We ran r2SCANh on CuPN2 (space group I-42d) and found that its computed direct gap E_g^dir is 3.31 eV and its calculated density is 5.33 g/cm^3.

When rhombohedral PbHgF₆ (space group #148) is calculated with DFT-PBE, the calculated density is 5.98 g/cm^3, the energy relative to competing phases is -48 meV/atom and the cohesive energy (E_coh) is 2.97 eV atom⁻¹.

When CsAgMnF6 (space group F-43m) is calculated with r2SCAN+U, the net spin moment is 0.00 Bohr magnetons per atom.

We ran r2SCAN+rVV10 on La2I5 (space group P21/m) and found that its E_f is -1.73 eV atom⁻¹.

When half-Heusler GdNiBi is calculated with DFT-r2SCAN, the mean atomic volume is 22.8 Å^3/atom.

We ran r2SCAN+rVV10 on tetragonal RhPtAg₂Cd₄ (space group #123) and found that its mean atomic volume is 17.4 Å^3/atom.

We ran r2SCAN+rVV10 on monoclinic Sc₈C₃N₂H₄Cl₂ (space group #10) (without spin polarization) and found that its mean atomic volume is 12.6 Å^3/atom.

When tetragonal LiAg₂PS₄ (space group #121) is calculated with DFT-HSE06, the computed direct gap E_g^dir is 1.72 eV.

When CsCl-type TlBr is calculated with DFT-HSE06, the computed direct gap E_g^dir is 2.46 eV. As measured, it has a smallest direct gap of 3.02 eV.

We ran DFT-r2SCAN on hexagonal NaMo₃S₃ (space group #176) and found that its E_f is -0.86 eV atom⁻¹.

When monoclinic CoIBr (space group #9) is calculated with DFT-r2SCAN, the E_f is -0.47 eV atom⁻¹.

When monoclinic Y₂Cr₂C₃ (space group #12) is calculated with DFT-r2SCAN, the calculated density is 5.59 g/cm^3, the cohesive energy (E_coh) is 5.78 eV atom⁻¹ and the density of states at the Fermi level is 0.408 per eV per atom.

When monoclinic Cr₂VO₅ (space group #15) is calculated with r2SCAN+U, the E_f is -2.38 eV atom⁻¹.

When monoclinic Cu₃Ni₂S₁₂ (space group #10) is calculated with r2SCAN+rVV10 (remark: the magnetic order is undecided), the net spin moment is 0.10 Bohr magnetons per atom.

We ran DFT-PBE on hexagonal YIrGe (space group #187) and found that its E_f is -0.81 eV atom⁻¹.

When tetragonal Fe₄CoNi₃ (space group #123) is calculated with DFT-r2SCAN, the net spin moment is 1.94 Bohr magnetons per atom.

When tetragonal Sm₇Hg₆Si₂ (space group #139) is calculated with the Hubbard-I limit (on PBEsol, with multiplets scaled to measurement), the energy of the unoccupied 4f level above the Fermi level is 0.67 eV and the rare-earth valence (Hubbard-I) is 3.

We ran r2SCAN+U on monoclinic MgFeF₆ (space group #15) and found that its computed direct gap E_g^dir is 0.78 eV.

When orthorhombic ThRhGe (space group #62) is calculated with DFT-r2SCAN, the mean atomic volume is 20.4 Å^3/atom.

When triclinic MgMn₂Ti₂O₈ (space group #2) is calculated with DFT-PBE, the net spin moment is 0.00 Bohr magnetons per atom.

When monoclinic HfTi₂Cr₃Ge₃ (space group #14) is calculated with DFT-r2SCAN, the largest local moment is 2.81 μ_B, the net magnetization is 0.00 T and the Fermi-level spin polarization magnitude is 0.0 %.

We ran DFT-r2SCAN on monoclinic SrMnPt₂(CN)₄ (space group #12) (remark: the magnetic order is undecided) and found that its largest local moment is 4.23 μ_B, its net magnetization is 0.00 T, its Fermi-level spin polarization magnitude is 0.0 % and its E(lowest non-FM order) − E(FM) is -1 meV per magnetic atom.

When monoclinic CaY₂Te₄ (space group #12) is calculated with r2SCAN+rVV10, the mean atomic volume is 34.4 Å^3/atom.

When tetragonal RbTlIn₂Te₄ (space group #97) is calculated with HSEsol, the computed band gap E_g is 1.96 eV.

When rhombohedral CdCrF₆ (space group #148) is calculated with DFT (HSE06), the HSE06 starting-point band gap for G0W0 is 3.16 eV.

When perovskite-type RbNbO3 (space group Amm2) is calculated with r2SCAN+U, the mean atomic volume is 13.8 Å^3/atom. In the lab, RbNbO3 (Amm2) shows a volume of 13.63 Å³/atom (300 K, diffraction).

When monoclinic Ni₅Co₃O₁₀ (space group #8) is calculated with r2SCAN+U, the net spin moment is 0.06 Bohr magnetons per atom.

We ran r2SCAN+U on monoclinic MgFe₃B₈O₁₆ (space group #5) and found that its net spin moment is 0.00 Bohr magnetons per atom.

When cubic Rh₃H₈ (space group #221) is calculated with DFT-r2SCAN, the computed band gap E_g is 0.00 eV.

When orthorhombic Y₂BiSe₃I₃ (space group #59) is calculated with DFT-HSE06, the computed band gap E_g is 1.60 eV.

When orthorhombic BaAlH₅ (space group #33) is calculated with DFT-HSE06, the computed direct gap E_g^dir is 3.80 eV.

When YCuSe2 (space group P21/c) is calculated with r2SCAN+rVV10, the mean atomic volume is 20.8 Å^3/atom.